First-principles data

| compound | space group | system | functional | remark | calculated bandgap energy [eV] | experiment |
|---|---|---|---|---|---|---|
| Zn5S3SeTe | R3m | -3.6% biaxial strain in the (0001) plane, other dimensions held | PBE | - | 0.18 | - |
| ordered Hf₀.₂₅Ti₀.₇₅O₂ | C222 | -1.5% (100) biaxial strain | PBEsol | - | 2.21 | - |
| PbCdTe2 | P3m1 | - | PBEsol | - | 0.66 | - |
| BiSb₃Te₆ | R3m | +4.5% biaxial strain in (010), no Poisson relaxation | LDA | doubtful: the gap is so narrow that the bands may be crossed or inverted | 0.07 | unstrained BiSb3Te6 (alloy, R-3m): band gap = 0.17 eV (FTIR absorption edge) |
| ordered Hf₀.₅Zr₀.₅O₂ | P4̄m2 | - | LAK | - | 4.93 | - |
| mercury(II) fluoride | P4₂/mnm | - | PBEsol | doubtful | 1.63 | - |
| ordered CGe₀.₅Si₂.₅ | Cm | - | LAK | - | 0.00 | - |
| ordered Ge₀.₃₇₅Si₀.₆₂₅ | Cm | - | HSE06@PBE | - | 0.89 | - |
| SnSi₅C₆ | Cm | - | HSE06 | - | 2.92 | - |
| copper gallium oxide | R3m | - | MS2 | - | 0.00 | CuGaO2 (delafossite): optical gap = 3.6 eV (direct absorption edge) |
| TaV2Si3C6 | P3m1 | - | PBEsol | - | 0.00 | - |
| Ag₆STeI₂ | C2 | -2.25% [001] uniaxial strain, lateral dimensions fixed | PBE0@PBE | - | 1.98 | - |
| MgCo6Ge3Si3 | P-6m2 | +2.4% biaxial strain in the (0001) plane | WC | - | 0.00 | - |
| ordered Zn₀.₇₅Hg₀.₂₅Se | Pm | - | HSE06@PBE | - | 1.46 | - |
| Cd3PAs | Cmme | - | AM05 | - | 0.00 | - |
| InGa₂Al₂P₅ | R3m | -3% (112̄0) biaxial strain | PBEsol | - | 0.57 | - |
| Hf2CrN3 | P-3m1 | +4.5% biaxial strain in the (0001) plane | rSCAN | - | 0.00 | - |
| Ca₂AlBiO₆ | Fm3̄m | external pressure of 6 GPa | HSE06@PBE | - | 2.80 | - |
| HfTiN | Pmn2₁ | - | PBEsol | - | 0.00 | - |
| gallium(II) sulfide | P6̄m2 | same cell size and shape as GaSe | PBE+D3(BJ) | - | 0.84 | unstrained GaS (P63/mmc): band gap = 2.5 eV |
| Pb₂ZrRuO₆ | Fm3̄m | - | SCAN | - | 0.00 | - |
| MnFe₃Ni₄ | P2/m | - | LDA (VWN) | - | 0.00 | - |
| TiSiC₂ | R3m | uniaxial [0001] strain of +1.6% | PBE | - | 1.24 | - |
| zinc-blende ZnS | F-43m | - | r2SCAN | - | 2.74 | band gap = 3.68 eV (cubic, 298 K) |